Compound; Space group; Case; Method; Remark; Result; measured
LiFeC2O6; R-3; S substituting for O, 1 in 24; r2SCAN; not the ground state; "calculated widest gap near the Fermi level 0.893 eV; calculated gap between filled and empty levels 0.893 eV"; -
In6AlP6As; R3m; -; HSE12; -; "calculated widest gap near the Fermi level 1.528 eV; calculated gap between filled and empty levels 1.528 eV"; -
Sc3Ga3Al2N8; Cmm2; zinc substituting for aluminum (Zn_Al) (site 2 of 2), substituted fraction x = 1/4; HSE06; doubtful: the cells may be in different spin or electronic states, so their differences needn't come from the stated change; calculated widest gap near the Fermi level 3.326 eV; -
Zn2SiO4-V; -; -; HISS; -; "calculated widest gap near the Fermi level 5.429 eV; calculated gap between filled and empty levels 5.429 eV"; Zn2SiO4 (willemite, R-3): band gap 5.4 eV
ScAuO3; Cmmm; neutral Li interstitial, 30-atom cell; LDA; doubtful; calculated widest gap near the Fermi level 0.609 eV; -
Cd3HgZnS5; P1; copper substituting for cadmium (Cu_Cd) (site 1 of 3), substituted fraction x = 1/9; HSE06; -; "calculated widest gap near the Fermi level 1.550 eV; calculated gap between filled and empty levels 0.000 eV"; -
TaNb5P6; C2; -; r²SCANh; doubtful; "calculated widest gap near the Fermi level 0.285 eV; calculated gap between filled and empty levels 0.285 eV"; -
NaMgIrH6; F-43m; neutral sodium on the magnesium site (Na_Mg), 36-atom host supercell; HSE06; -; "calculated widest gap near the Fermi level 3.772 eV; calculated gap between filled and empty levels 0.000 eV; net spin moment of the cell 1 μB; largest spin moment on one atom 0.088 μB"; -
Hf2SnSe6; -; 2D sheet; sX-LDA; doubtful; calculated widest gap near the Fermi level 0.637 eV; -
Ga3AlP2As2; Pm; neutral interstitial lithium (Li_i), 32-atom host supercell; HSE06; -; "calculated widest gap near the Fermi level 1.990 eV; calculated gap between filled and empty levels 0.000 eV"; -
CsRbZn2P2; P-3m1; -; LDA; -; "calculated widest gap near the Fermi level 0.507 eV; calculated gap between filled and empty levels 0.507 eV"; -
InAl3P2As2; P3m1; selenium substituting for phosphorus (Se_P) (next to 1 Al and 3 In), substituted fraction x = 1/18; DD-r²SCANH; -; "calculated widest gap near the Fermi level 2.115 eV; largest spin moment on one atom 0.042 μB"; -
Sc3InGaN5; R3m; -; SCAN0; -; "calculated widest gap near the Fermi level 2.737 eV; calculated gap between filled and empty levels 2.737 eV"; -
NaBeP; P-6m2; -; HSE06; -; "calculated widest gap near the Fermi level 1.277 eV; calculated gap between filled and empty levels 1.277 eV"; -
SnGeSi4N8; I-4; -; AM05; -; "calculated widest gap near the Fermi level 2.728 eV; calculated gap between filled and empty levels 2.728 eV"; -
GaNbO4; I41md; neutral Nb-on-Ga antisite, 36-atom cell; GW (G₀W₀@r²SCAN); -; "calculated widest gap near the Fermi level 1.926 eV; calculated gap between filled and empty levels 1.293 eV"; -
Y2VAsO8; I-4m2; neutral oxygen vacancy (Vac_O) (next to 1 V), 36-atom host supercell; r2SCAN; -; "calculated widest gap near the Fermi level 2.983 eV; calculated gap between filled and empty levels 0.775 eV"; -
tetragonal ZrO2; -; silver substituting for zirconium (Ag_Zr), 6.25% Ag-doped; SCAN+rVV10; -; "calculated widest gap near the Fermi level 3.136 eV; calculated gap between filled and empty levels 0.517 eV"; undoped ZrO2 (tetragonal, P42/nmc): band gap 5.8 eV
Cd4HgS4Se; P1; -; GW (G₀W₀@r²SCAN); -; "calculated widest gap near the Fermi level 1.258 eV; calculated gap between filled and empty levels 1.258 eV"; -
CrI3; -; manganese substituting for chromium (Mn_Cr) in a sheet, substituted fraction x = 1/8; HSE06; -; "calculated widest gap near the Fermi level 1.550 eV; calculated gap between filled and empty levels 0.352 eV; net spin moment of the cell 25 μB; largest spin moment on one atom 4.389 μB"; -
cubic perovskite SrTiO3; -; lutetium substituting for strontium (Lu_Sr), substituted fraction x = 1/8; PBEsol+U; -; "calculated widest gap near the Fermi level 2.534 eV; calculated gap between filled and empty levels 0.000 eV"; undoped SrTiO3 (perovskite, Pm-3m): band gap 3.3 eV
Mg4SnSiO8; C2/m; neutral native oxygen interstitial (O_i), 28-atom host supercell; DD-RSH-CAM+SOC; -; "calculated widest gap near the Fermi level 6.327 eV; calculated gap between filled and empty levels 6.327 eV"; -
Al3B3P4As2; Cm; -; LDA+U; -; "calculated widest gap near the Fermi level 0.453 eV; calculated gap between filled and empty levels 0.453 eV"; -
NaZr2VF11; C2/m; molybdenum substituting for vanadium (Mo_V), substituted fraction x = 1/4; r²SCAN+rVV10; doubtful; calculated widest gap near the Fermi level 1.028 eV; -
ScO2; C2/m; phosphorus substituting for oxygen (P_O) (next to 4 Sc), substituted fraction x = 1/16; r²SCAN+D3(BJ)-ATM; -; "calculated widest gap near the Fermi level 1.169 eV; calculated gap between filled and empty levels 1.169 eV"; -
SiSe2; P21/c; Cr substituting for Si (site 1 of 2), 1 in 8; HSE06+D3(BJ); -; "calculated widest gap near the Fermi level 1.350 eV; calculated gap between filled and empty levels 1.350 eV; net spin moment of the cell 2 μB; largest spin moment on one atom 2.496 μB"; undoped SiSe2 (phase not stated): band gap 2.4 eV
InGa2AlAs4; Pmm2; neutral Ga vacancy (site 3 of 3), 32-atom cell; HSE06; -; "calculated widest gap near the Fermi level 0.919 eV; calculated gap between filled and empty levels 0.000 eV"; -
SrAgCrSe3; P21/m; copper substituting for silver (Cu_Ag), substituted fraction x = 1/4; HSE06; -; "calculated widest gap near the Fermi level 0.944 eV; calculated gap between filled and empty levels 0.944 eV; net spin moment of the cell 12 μB; largest spin moment on one atom 3.210 μB"; -
BaTiO3; C2221; rubidium substituting for barium (Rb_Ba) (site 2 of 2), substituted fraction x = 1/6; GW (G₀W₀@r²SCAN); doubtful; calculated widest gap near the Fermi level 1.879 eV; undoped BaTiO3 (phase not stated): band gap 3.41 eV (polycrystal, thermal gap extrapolated to 0 K from high-temperature redox enthalpies, high-temperature equilibrium conductivity)
ScInN2; Pmmm; neutral indium vacancy (V_In) (site 1 of 2), 24-atom host supercell; HSEsol; doubtful: the moment doesn't fit the electron count, so bands are partly filled on this k-mesh; "calculated widest gap near the Fermi level 1.295 eV; calculated gap between filled and empty levels 0.000 eV; net spin moment of the cell 2.5 μB; largest spin moment on one atom 0.529 μB"; -
antifluorite Mg2Ge; -; zirconium substituting for magnesium (Zr_Mg), substituted fraction x = 1/16; PBEsol; doubtful: the moment doesn't fit the electron count, so bands are partly filled on this k-mesh; "calculated widest gap near the Fermi level 0.344 eV; calculated gap between filled and empty levels 0.000 eV"; undoped Mg2Ge (Fm-3m): band gap 0.57 eV (optical indirect gap)
orthorhombic BaSi2; Pnma; -; vdW-DF-cx; -; "calculated widest gap near the Fermi level 0.820 eV; calculated gap between filled and empty levels 0.820 eV"; band gap 1.3 eV